Compound  Space group  System  Method  Result  experiment
monoclinic SiGe₅N₈  Pm, monoclinic  Ce at the Ge position (site 3 of 5), Ce doping level: 10%  r²SCAN  lattice constant a 8.021 Å; lattice constant b 3.106 Å; lattice constant c 8.271 Å; mean distance from the doped site to its 4 nearest neighbours 2.121 Å; change in volume per atom 4.697 %  -
orthorhombic Ir₅Ru₃  Amm2, orthorhombic  -  r²SCAN  lattice constant a 4.347 Å; lattice constant b 5.456 Å; lattice constant c 9.461 Å  -
trigonal AlGaInP₃  P3m1, trigonal  Sc at the In position, 1 of 4 replaced  GGA-PBEsol  lattice constant a 3.934 Å; lattice constant c 9.793 Å; mean distance from the doped site to its 4 nearest neighbours 2.501 Å; change in volume per atom -0.193 %  -
rhombohedral AlInPAs  R3m, rhombohedral  -  LDA  lattice constant a 4.047 Å; lattice constant c 19.95 Å  -
trigonal AlInPSb  P3m1, trigonal  -  GGA-PBEsol  lattice constant a 4.251 Å; lattice constant c 6.958 Å  -
Li2AgIn  F-43m  -  r²SCAN  lattice constant a 6.532 Å  a = 6.58 Å (X-ray powder diffraction)
CoCu  P63/mmc  -  GGA-PBEsol  lattice constant a 2.463 Å; lattice constant c 8.338 Å; density 9.288 g/cm³; mean distance to the nearest neighbour 2.463 Å; shortest distance between two atoms 2.463 Å  -
PbTe  Fm-3m  -  LDA  lattice constant a 6.383 Å  a = 6.454 Å (fcc, 298 K)